DFT results

spinel zinc thiochromite
functional: BLYP
isotropic shear modulus: 40.6 GPa
isotropic Young's modulus: 104 GPa
isotropic Poisson's ratio: 0.274
elastic constant C11: 121 GPa
elastic constant C12: 53.9 GPa
elastic constant C13: 53.9 GPa

SmScO3 (Pnma)
functional: r2SCANh
volume: 13 Å³ per atom
experiment: volume = 12.70 Å³/atom (diffraction)

La₄FeSb₂S₁₀ (Pbcm, orthorhombic)
functional: B3LYP
lattice constant a: 15.372 Å
lattice constant b: 7.851 Å
lattice constant c: 13.575 Å
experiment: a = 15.066, b = 7.59, c = 13.341 Å (293 K, diffraction, on the paper's own axes)

Y-124 (Ba₂YCu₄O₈) (Cmmm, orthorhombic)
functional: r2SCAN0
net moment: 0.1 μB per atom

CsLu₇S₁₁ (Cmce, orthorhombic)
functional: PBE0
lattice constant a: 15.378 Å
lattice constant b: 13.421 Å
lattice constant c: 18.861 Å
experiment: a = 15.228, b = 13.357, c = 18.777 Å (293 K, diffraction, on the paper's own axes)

β-lithium gallate
functional: r2SCANh
remark: of the electrons alone, at long wavelengths
refractive index: 1.73
birefringence: 0.0289
experiment: refractive index = 1.804 (single crystal, at 410 nm, greatest principal value, x and z indices not resolved)

Cs₂ZnSn₃Se₈ (P2₁2₁2₁, orthorhombic)
functional: r2SCAN+D3
volume: 33 Å³ per atom
experiment: volume = 32.44 Å³/atom (293 K, diffraction)

cesium hexafluorohafnate (Cs₂HfF₆) (P3̄m1, trigonal)
functional: r2SCAN+rVV10, corrected for spin-orbit coupling
energy of formation: -3.8 eV per atom

Ta₄AlC₃ (P6₃/mmc, hexagonal)
functional: DFT-HSE06
remark: without LO-TO splitting
top optical phonon: 732 cm⁻¹
experiment: highest zone-centre phonon = 685 cm⁻¹ (α, highest Raman-active mode, E1g, Raman spectroscopy)

Hf₃Ge₂ (P4/mbm, tetragonal)
functional: r2SCAN+D3
energy of formation: -0.8 eV per atom

ZrCl4 (P2/c)
functional: vdW-DF3-opt2
lattice constant a: 6.271 Å
lattice constant b: 7.322 Å
lattice constant c: 6.188 Å
cell angle β: 109.01 degrees
experiment: a = 6.361, b = 7.407, c = 6.256 Å (X-ray diffraction, on the paper's own axes)

hexagonal Sc3In (P63/mmc)
functional: RPBE
longitudinal speed of sound: 5.02 km/s
transverse speed of sound: 2.94 km/s
Debye temperature: 335 K
experiment: Debye temperature = 343 K (from elastic constants, sound velocity)

β-strontium cyanamide
functional: revTPSS
lattice constant a: 3.998 Å
lattice constant c: 15.095 Å
experiment: a = 3.973, c = 15.028 Å (293 K, diffraction)

rock-salt BaO (Fm-3m), on the r2SCAN structure
functional: r2SCAN with independent particles and r2SCAN's gap, at 589 nm
refractive index: 2.08
birefringence: 0.000
experiment: refractive index = 1.98 (at 589.3 nm, 293 K)

Na2SrGeS4 (R3c)
functional: DFT (LDA)
volume: 22 Å³ per atom
experiment: volume = 23.15 Å³/atom (296 K, diffraction)

LaNi₁₂B₆ (Cmc2₁, orthorhombic)
functional: optB88-vdW
energy of formation: -0.4 eV per atom

calcium metavanadate (CaV₂O₆) (C2/m, monoclinic)
functional: HSEsol
volume: 14 Å³ per atom

LuAg₂ (I4/mmm, tetragonal)
functional: optB88-vdW
lattice constant a: 3.662 Å
lattice constant c: 9.106 Å
experiment: a = 3.628, c = 9.113 Å (MoSi2 type)

potassium magnesium carbonate (K₂Mg(CO₃)₂) (R3̄m, rhombohedral)
functional: BEEF-vdW
lattice constant a: 5.234 Å
lattice constant c: 17.905 Å
experiment: a = 5.155, c = 17.31 Å (298 K, synchrotron powder XRD)

rhombohedral bismuth selenide (R3̄m, rhombohedral)
functional: r2SCAN-L
energy of formation: -0.4 eV per atom
experiment: formation enthalpy = -33.45 kcal/mol, or -0.2901 eV/atom (298 K, thermochemical measurement)

dichromium nitride (Cr₂N) (P3̄1m, trigonal)
functional: r2SCAN-L
remark: in its own antiferromagnetic order
net moment: 0.0 μB per atom

Li3BO3 (P21/c)
functional: PBE0
energy of formation: -2.3 eV per atom

cubic calcium zirconate
functional: DFT (LDA)
calculated least direct gap: 3.53 eV

barium nickel fluoride (BaNiF₄) (Cmc2₁, orthorhombic)
functional: DFT-r2SCAN
cohesive energy: 4.94 eV per atom

anglesite (PbSO4) (Pnma)
functional: DFT-PBEsol
calculated band gap: 4.1 eV

cadmium tetraphosphide (CdP₄) (P2₁/c, monoclinic)
functional: SCAN
volume: 21 Å³ per atom
experiment: volume = 20.67 Å³/atom (diffraction)

α-magnesium hydride (P4₂/mnm, tetragonal)
functional: PBE0
volume: 10 Å³ per atom
experiment: volume = 10.27 Å³/atom (diffraction)

cotunnite (lead chloride)
functional: AM05
volume: 27 Å³ per atom
experiment: volume = 25.91 Å³/atom (diffraction)

orthorhombic dicalcium germanide
functional: SCAN
energy of formation: -0.7 eV per atom

natrotantite (Na₂Ta₄O₁₁)
functional: B3LYP
calculated least direct gap: 5.40 eV
experiment: smallest direct gap = 4.5 eV (powder, UV-vis diffuse reflectance)

Nb₄AlC₃ MAX phase
functional: r2SCAN+D4
bulk modulus: 230 GPa

NaBH4 (P42/nmc)
functional: PBE+D3
bulk modulus: 23 GPa
experiment: bulk modulus = 22.2 GPa (tetragonal)